Calculated properties

According to SevenNet-l3i5 (machine-learned potential), orthorhombic AlPN2 in Pmma (remark: doubtful: it includes the strain energy of another functional's geometry) has an enthalpy of formation of -0.12 eV atom⁻¹.
At the PBE level, monoclinic cesium selenide in P21/c shows an enthalpy of formation of -1.07 eV atom⁻¹.
According to SevenNet-l3i5 (machine-learned potential), cubic double perovskite ScPb2TaO6 has an enthalpy of formation of -2.35 eV atom⁻¹.
According to PBEsol, In2AlN2As in P3m1 has an enthalpy of formation of -0.13 eV atom⁻¹.
According to PBE, orthorhombic calcium iron germanide Ca5Fe2Ge2 in Pbam has an enthalpy of formation of -0.15 eV atom⁻¹.
According to PBEsol, rhombohedral gold chromium oxide AuCrO2 in R-3m (remark: doubtful: it includes the strain energy of another functional's geometry) has an enthalpy of formation of -1.34 eV atom⁻¹.
According to vdW-DF, monoclinic niobium tungsten iridium silicide Nb3WIr4Si4 in Pm (remark: doubtful: it includes the strain energy of another functional's geometry) has an enthalpy of formation of -0.57 eV atom⁻¹.
At the vdW-DF-cx level, rhombohedral lithium tantalum sulfide LiTaS3 in R3c (remark: doubtful: it includes the strain energy of another functional's geometry) shows an enthalpy of formation of -1.15 eV atom⁻¹.
At the MACE-MPA-0+D3(BJ) (machine-learned potential) level, orthorhombic barium calcium titanium oxide Ba2CaTi3O9 in Amm2 shows an enthalpy of formation of -3.31 eV atom⁻¹.
According to r2SCAN, monoclinic HfNiGe2Si2 in C2 has an enthalpy of formation of 0.03 eV atom⁻¹.
According to PBEsol, AuNi3Sn4 in C2/m has an enthalpy of formation of -0.18 eV atom⁻¹.
According to r²SCAN+rVV10, trigonal yttrium gallium nitride YGa2N3 in P-3m1 has an enthalpy of formation of -0.72 eV atom⁻¹.
At the LDA level, rhombohedral HgPbAsBi in R3m (remark: doubtful: it includes the strain energy of another functional's geometry) shows an enthalpy of formation of 0.25 eV atom⁻¹.
According to LDA, monoclinic tantalum zirconium titanium silicide TaZr4Ti3Si8 in Pm (remark: doubtful: it includes the strain energy of another functional's geometry) has an enthalpy of formation of -0.86 eV atom⁻¹.
According to optB88-vdW, monoclinic tin molybdenum telluride SnMoTe4 in P2/m has an enthalpy of formation of -0.05 eV atom⁻¹.
At the rSCAN level, Ta3SbN4O4 in Cm (remark: doubtful: it includes the strain energy of another functional's geometry) shows an enthalpy of formation of -1.71 eV atom⁻¹.
According to PBEsol, orthorhombic CSi2O6 in C222 has an enthalpy of formation of -2.15 eV atom⁻¹.
According to PBEsol, rutile HfO2 in P42/mnm (remark: doubtful: it includes the strain energy of another functional's geometry) has an enthalpy of formation of -3.50 eV atom⁻¹. Experimentally, HfO2 (monoclinic, P21/c) has a formation enthalpy of -1144.7 kJ/mol (298 K).
According to PBE, rhombohedral zirconium platinum sulfide Zr3PtS8 in R-3m has an enthalpy of formation of -1.16 eV atom⁻¹.
At the PBE+U level, orthorhombic CaCrB3O7 in Cmme shows an enthalpy of formation of -2.92 eV atom⁻¹.
At the PBE level, trigonal zirconium molybdenum nitride ZrMoN2 in P3m1 (remark: doubtful: it includes the strain energy of another functional's geometry) shows an enthalpy of formation of -0.65 eV atom⁻¹.
According to vdW-DF-cx, KBiO2 in P4mm (remark: doubtful: it includes the strain energy of another functional's geometry) has an enthalpy of formation of -1.30 eV atom⁻¹.
At the PBEsol level, orthorhombic ordered In0.75Al0.25P in Pmmm shows an enthalpy of formation of 0.09 eV atom⁻¹.
According to SevenNet-l3i5 (machine-learned potential), rhombohedral vanadium cobalt nickel silicide V2CoNiSi8 in R3m has an enthalpy of formation of -0.36 eV atom⁻¹.
At the MACE-MPA-0 (machine-learned potential) level, Hf2NTe in Pmm2 (remark: doubtful: it relaxed to a cell whose proportions differ from the given one's by over 8%) shows an enthalpy of formation of -0.76 eV atom⁻¹.
According to revPBE, β-tin nitride (remark: doubtful: it includes the strain energy of another functional's geometry) has an enthalpy of formation of 0.47 eV atom⁻¹.
According to PBE, orthorhombic zirconium vanadium phosphide ZrVP in Pnma has an enthalpy of formation of -1.13 eV atom⁻¹.
According to PBEsol, orthorhombic rubidium strontium iodide RbSrI3 in Pnma has an enthalpy of formation of -1.82 eV atom⁻¹.
At the vdW-DF-cx level, anatase (titanium dioxide) shows an enthalpy of formation of -3.31 eV atom⁻¹. As measured, it has a formation enthalpy of -938.7 kJ/mol, or -3.243 eV/atom (298 K, NIST-JANAF thermochemical tables).
At the PBEsol level, monoclinic ordered Ga0.5Al0.5N in Cm shows an enthalpy of formation of -1.02 eV atom⁻¹.
At the PBE level, La3ScO6 in R-3 shows an enthalpy of formation of -3.48 eV atom⁻¹.
At the PBE level, cubic Sm3Ni6Ga2 intermetallic in Im-3m shows an enthalpy of formation of -0.49 eV atom⁻¹.